DFT results

When B2 AlRu (space group Pm-3m, no. 221) (biaxial ε∥ = +3%, (001) plane) is calculated with CHGNet 0.3.0 (machine-learned potential), the volume is 13.8 Å³/atom. In the lab, unstrained AlRu (Pm-3m) shows a volume of 13.39 Å³/atom (diffraction).
We ran MACE-MPA-0 (machine-learned potential) on PbCsI2Br (space group Pmmm, no. 47) (starting symmetry: Pmmm) and found that its volume is 47.4 Å³/atom. In experiments on PbCsI2Br (P21/m), the volume is 48.16 Å³/atom (295 K, diffraction).
When ordered Ru2Si0.5Ge0.5 (space group P-6m2, no. 187) is calculated with PBE, the volume is 13.8 Å³/atom.
We ran PBE on AlYIn2N4 (space group Cm, no. 8) and found that its volume is 15.1 Å³/atom.
We ran PBE on AlYO3 (space group R-3c, no. 167) (biaxial ε∥ = +2.25%, (0001) plane) and found that its volume is 10.8 Å³/atom. As measured, unstrained AlYO3 (P63/mmc) has a volume of 12.34 Å³/atom (diffraction).
We ran PBEsol on Zr2SiGeO8 (space group Pmmm) and found that its volume is 10.9 Å³/atom.
When Cr2WTaP4 (space group Amm2, no. 38) is calculated with SevenNet-0 (machine-learned potential) (remark: doubtful: it relaxed to a cell whose proportions differ from the given one's by over 8%), the volume is 13.7 Å³/atom.
When bütschliite CaK2C2O6 (biaxial ε∥ = -0.5%, (0001) plane) is calculated with LDA, the volume is 12.9 Å³/atom. As measured, unstrained CaK2C2O6 (R-3m) has a volume of 13.83 Å³/atom (diffraction).
We ran PET-OMAD-S (machine-learned potential) on Sn2CdO3 (space group C2/m, no. 12) (uniaxial [010] strain of +2.4%) and found that its volume is 17.8 Å³/atom.
We ran PBEsol on CdHg (space group P-6m2) and found that its volume is 22.2 Å³/atom.
When ordered In0.5Ga0.5AlO3 (space group Cm, no. 8) (biaxial ε∥ = +1.5%, (010) plane) is calculated with LDA, the volume is 10.8 Å³/atom.
We ran PBE on Mg3Zn4O7 (space group R3m) (R3m order with 14% unlike pairs) and found that its volume is 12.3 Å³/atom.
When PtTaSe4 (space group P2/m, no. 10) (under 3 GPa) is calculated with r²SCAN+rVV10, the volume is 21.4 Å³/atom.
We ran PBE on Co2MgO4 (space group Pmmn, no. 59) and found that its volume is 9.8 Å³/atom.
When ZrN (space group P6_3/mmc, no. 194) (uniaxial [0001] strain of +0.5%) is calculated with SevenNet-l3i5 (machine-learned potential), the volume is 12.3 Å³/atom. In experiments on unstrained ZrN (Fm-3m), the volume is 11.99 Å³/atom (diffraction).
We ran PBE on alpha-Sn (space group Fd-3m) and found that its volume is 37.3 Å³/atom. In the lab, it shows a volume of 34.19 Å³/atom (diffraction).
We ran CHGNet 0.3.0 (machine-learned potential) on CoRh (space group R-3m, no. 166) (biaxial ε∥ = -3%, (0001) plane) and found that its volume is 12.4 Å³/atom.
When LaGaO3 (space group Imma) is calculated with PBE, the volume is 12.3 Å³/atom. As measured, LaGaO3 (Pnma) has a volume of 11.74 Å³/atom (diffraction).
When BaCd2CSe (space group P3m1) (+1% biaxial strain in the (0001) plane) is calculated with PBEsol, the volume is 23.4 Å³/atom.
We ran LDA on YScAl2N4 (space group C2/m) and found that its volume is 10.4 Å³/atom.
We ran LDA on L12 Au3Pd and found that its volume is 16.0 Å³/atom.
We ran LDA on B2NP (space group P-6m2, no. 187) and found that its volume is 11.8 Å³/atom.
When D022 Al3Nb is calculated with PET-OMAD-S (machine-learned potential), the volume is 15.7 Å³/atom.
We ran WC on CuPt-ordered In0.5Ga0.5Sb and found that its volume is 31.4 Å³/atom.
We ran MACE-MPA-0 (machine-learned potential) on Al5InN5As (space group P3m1, no. 156) and found that its volume is 13.0 Å³/atom.
We ran r2SCAN on HfLaNO2 (space group Pmma, no. 51) (under 9 GPa) and found that its volume is 13.4 Å³/atom.
We ran PET-OMat-S (machine-learned potential) on RuCoGeSi (space group P4mm, no. 99) and found that its volume is 13.1 Å³/atom.
When Zn3Hg3STe5 (space group P3m1, no. 156) is calculated with Stillinger-Weber (force field), the volume is 29.4 Å³/atom.
We ran EAM (force field) on Pt3Co5Fe2 (space group P3m1, no. 156) and found that its volume is 12.5 Å³/atom.
We ran r2SCAN on SnIn3Cu2Au2 (space group Pmm2, no. 25) (biaxial ε∥ = +1%, (001) plane) and found that its volume is 19.7 Å³/atom.
We ran PBEsol on TlY2As3 (space group P-6m2, no. 187) and found that its volume is 24.6 Å³/atom.
When ordered Sn0.375Ge0.375Si0.25 (space group P3m1, no. 156) is calculated with LDA, the volume is 25.1 Å³/atom.